Crystal, Symmetry, Theory, Bulk modulus B_0 [GPa], experimental value
CsCl-type TmCd, -, MS2, 69, -
cubic Y2O3, Ia-3, LDA, 160, "bulk modulus 147 GPa (C-type cubic bixbyite, powder, high-pressure XRD)"
chalcopyrite copper aluminum disulfide, -, r²SCANh, 87, bulk modulus 94 GPa (chalcopyrite)
chalcopyrite silver gallium sulfide, -, optB86b-vdW, 66, bulk modulus 60 GPa (chalcopyrite)
cadmium orthosilicate, Fddd, "r²SCANh, Reuss's bound, as under hydrostatic pressure", 126, "bulk modulus 119.2 GPa (single crystal, 298 K, single-crystal X-ray diffraction in a diamond-anvil cell to 9.51 GPa)"
dicalcium cuprate, Immm, "vdW-DF2, Reuss's bound, as under hydrostatic pressure", 102, -
CeRu4Sb12, Im-3, revPBE+D3, 111, "bulk modulus 96.6 GPa (filled skutterudite, single crystal, 4.2 K, ultrasonic phase comparison)"
Ti4Ni2O, Fd-3m, LDA, 206, -
TmPO4, I41/amd, HSEsol, 169, "bulk modulus 144 GPa (zircon, 300 K, high-pressure XRD)"
α-bismuth triborate, -, optB86b-vdW, 47, bulk modulus 38 GPa (high-pressure powder XRD)
CsH2PO4, P21/m, r²SCAN0, 24, -
Ti2CS, P6_3/mmc, revPBE, 171, "bulk modulus 191 GPa (powder, synchrotron X-ray diffraction in a diamond anvil cell to 47 GPa)"
spinel zinc gallate, Fd-3m, vdW-DF-cx, 183, bulk modulus 233 GPa (spinel)
inverse spinel nickel ferrite, Imma, RPBE, 159, NiFe2O4 (Fd-3m): bulk modulus 198.2 GPa
crednerite (CuMnO2), -, "vdW-DF2, Reuss's bound, as under hydrostatic pressure", 76, "bulk modulus 116 GPa (monoclinic distorted delafossite, powder, synchrotron XRD in diamond anvil cell)"
cubic gallium phosphide, -, OFR2, 90, "bulk modulus 87.5 GPa (zinc blende, single crystal, single-crystal XRD in diamond anvil cell)"
hcp cadmium, -, OFR2, 53, "bulk modulus 44.8 GPa (isothermal, piston-cylinder compression)"
zirconium silicon sulfide, P4/nmm, GGA-PBEsol, 141, "bulk modulus 141 GPa (tetragonal PbFCl-type, high-pressure synchrotron XRD)"
Nb2AlC MAX phase, P63/mmc, vdW-DF3-opt2, 181, bulk modulus 208 GPa (anvil cell compression)
Ni3P, I-4, HSE, 202, "bulk modulus 195 GPa (schreibersite, 298 K, isothermal, 3rd-order Birch-Murnaghan fit, powder and single-crystal data combined, synchrotron XRD compression)"
chalcopyrite ZnSnP2, I-42d, "PET-MAD, Reuss's bound at 300 K, on a structure that the potential relaxed and DFT didn't", 64, "bulk modulus 69.4 GPa (chalcopyrite, 298 K)"
molybdenum, Im-3m, r²SCANh, 285, "bulk modulus 260.8 GPa (body-centred cubic, ultrasonic)"
CrOCl, Pmmn, "MS2, Reuss's bound, as under hydrostatic pressure", 8, "bulk modulus 29 GPa (orthorhombic FeOCl-type layered ambient phase, single crystal, single-crystal x-ray diffraction in diamond anvil cell)"
calcite calcium carbonate, -, optB86b-vdW, 81, bulk modulus 70 GPa (calcite)
erbium orthovanadate, I4_1/amd, r²SCAN+D4, 153, "bulk modulus 134 GPa (single crystal, single-crystal XRD in helium)"
sinoite (disilicon dinitride oxide), -, vdW-DF-cx, 111, -
eitelite Na2Mg(CO3)2, -, "BEEF-vdW, Reuss's bound, as under hydrostatic pressure", 58, "bulk modulus 68.6 GPa (single crystal, synchrotron single-crystal XRD in a diamond-anvil cell)"
ilmenite (iron(II) titanate), -, "rev-vdW-DF2, under hydrostatic pressure", 191, "bulk modulus 170 GPa (ilmenite, refined with K' = 8)"
rock-salt lithium iodide, -, revPBE+D3, 26, bulk modulus 17.1 GPa (ultrasonics)
rock-salt KCl, Fm-3m, r²SCAN+rVV10, 21, "bulk modulus 17.4 GPa (rocksalt, 293 K)"
marcasite-type FeSe2, Pnnm, HSE, 108, "bulk modulus 114.1 GPa (marcasite, single crystal, 298 K, third-order Birch-Murnaghan fit, K0' fixed at 4.6, single-crystal X-ray diffraction)"
titanium silicon carbide, P6_3/mmc, optB88-vdW, 184, bulk modulus 206 GPa (MAX phase)